Au2CuSn3 in R-3c by vdW-DF-cx => DOS within ~0.4 eV of EF 0.350 states/eV per atom
rhombohedral InSe, 2D sheet, N = 2 layers by r2SCAN+D3(BJ) => average distance from each atom to its closest neighbor 2.645 angstrom, geometric thickness (center to center of the outermost atoms) 13.79 angstrom, average spacing between neighboring layers 8.463 angstrom
TlAlPAs in P3m1 by DFT (PBEsol) => atomic volume 24.9 Å^3/atom
Janus SnSSe in P3m1, sheet, 3 layers by PBE+D3(BJ) (remark: doubtful) => conduction band minimum below the vacuum level 5.02 eV
YInN2(110) surface in P4/mmm, slab thickness = 7.2 Å by DFT (PBE) => specific surface energy 0.80 J/m2
SnO in Pmn2_1, 2D sheet, 1 ML by r2SCAN+rVV10 => ionization energy 5.71 eV; vs observed: SnO (P4/nmm): ionisation energy 4.65 eV (film, p-type, measured in air, photoelectron spectroscopy in air)
SrScSi4 in I-4m2 by r2SCAN+rVV10 => DOS within ~0.2 eV of EF 0.339 states/eV per atom
anti-NiAs-type RhB(10-10) surface, slab thickness = 8.7 Å by DFT (PBEsol) => specific surface energy 2.71 J/m2
In3Te4 in R-3m, 2D sheet, N = 2 layers by PBE+D3(BJ) => DOS within ~0.2 eV of EF 0.217 states/eV per atom
rock-salt ScN in Fm-3m, (001) surface, 11.3 Å film by HSE03 => calculated band gap 0.84 eV; vs observed: bulk ScN (Fm-3m): band gap 0.9 eV
K3TaNb2O9 in P4mm, neutral vacancy on the O sublattice (VO) (site 3 of 6), cell size N_atoms = 30 by DFT (PBEsol) (remark: doubtful: the moment doesn't fit the electron count, so bands are partly filled on this k-mesh) => total spin moment per cell 1.568 μB, max. atomic spin moment ms 0.506 μB
CO2 in P6_222 by MACE-MPA-0 (machine-learned potential) => atomic volume 8.6 Å^3/atom; vs observed: CO2 (Pa-3): volume 14.82 Å³/atom (150 K, diffraction)
W5Mo2 in C2/m by MS2 => DOS within ~0.2 eV of EF 0.487 states/eV per atom
MnHfO3 in R3c, In-on-Mn substitution (InMn), 1-in-8 replacement by B3LYP => calculated max. energy gap near EF 2.013 eV, calculated E_gap (HOMO-LUMO) 1.340 eV, total spin moment per cell 4 μB, max. atomic spin moment ms 4.053 μB
stannite Cu2HgSiTe4 in I-42m, neutral Si on the Cu site (SiCu), supercell size: 32 atoms, reference: pure elements by DFT (PBE) => defect formation enthalpy ΔHf 2.33 eV
RuRhAl2 in P4/mmm by DFT (PBEsol) => formation energy per atom -0.89 eV/atom
Sn(111) surface in Fm-3m, slab thickness = 13.9 Å by r2SCAN meta-GGA => specific surface energy 0.25 J/m2; vs observed: Sn (I41/amd): mean surface energy 0.68 J/m² (solid at melting point)
Sc2Ge2Te5 in P-3m1, neutral vacancy on the Te sublattice (VTe) (next to 3 Ge and 3 Sc), supercell size: 36 atoms, reference: pure elements by MACE-MPA-0 (machine-learned potential) (remark: doubtful: it includes the strain energy of another functional's geometry) => defect formation enthalpy ΔHf 2.17 eV
CeMg2Si2-type BaPd2As2 by r2SCAN meta-GGA (remark: doubtful) => DOS within ~0.4 eV of EF 0.365 states/eV per atom
ScVGe2Si2(010) surface in Amm2, slab thickness = 5.4 Å by MACE-MPA-0 (machine-learned potential) => specific surface energy 1.34 J/m2
TaGeC2 in P63mc by DFT-LDA => formation energy per atom 0.39 eV/atom
MgSnGe2O4 in Amm2 by DFT-LDA => formation energy per atom -1.73 eV/atom
Mn2GaAl in Pmmm, (110) surface, 10.9 Å film by r2SCAN meta-GGA (remark: doubtful) => DOS at the Fermi level 0.615 states/eV per atom, spin polarization ratio near the Fermi energy -26.95 %
Ge3C in R3m, neutral C vacancy, 28-atom cell by DFT (PBE) => average outward movement of the atoms coordinating the defect site -0.218 angstrom, largest atomic shift in the host crystal 1.533 angstrom
CaCo2O4 in Cmcm by DFT-LDA => atomic volume 9.0 Å^3/atom
BiTaS2Se2 in Cm, sheet, 2 layers by PBE+D3(BJ) => energy of cleavage 0.42 J/m2
Ni2PI(100) surface in Pmn2_1, slab thickness = 7.0 Å by r2SCAN+rVV10 => calculated band gap 0.00 eV
β-Sn3N4(0001) surface, slab thickness = 3.5 Å by DFT (PBE) => ionization energy 6.06 eV; vs observed: Sn3N4 (Fd-3m): ionisation energy 5.9 eV (film)
LiMgOs2O6 in R32 by DFT (PBE) => bulk modulus 189 GPa
SnPtSe4, 2D sheet by MACE-MPA-0 (machine-learned potential) => formation energy per atom -0.35 eV/atom
delafossite PdCoO2 in R-3m, (11-20) surface, 8.6 Å film by DFT (PBEsol) (remark: doubtful: it includes the strain energy of another functional's geometry) => specific surface energy 1.75 J/m2
Ni8GeSi3 in Pm, neutral Ni vacancy (site 6 of 8), 24-atom cell by DFT (PBE) => DOS within ~0.4 eV of EF 0.449 states/eV per atom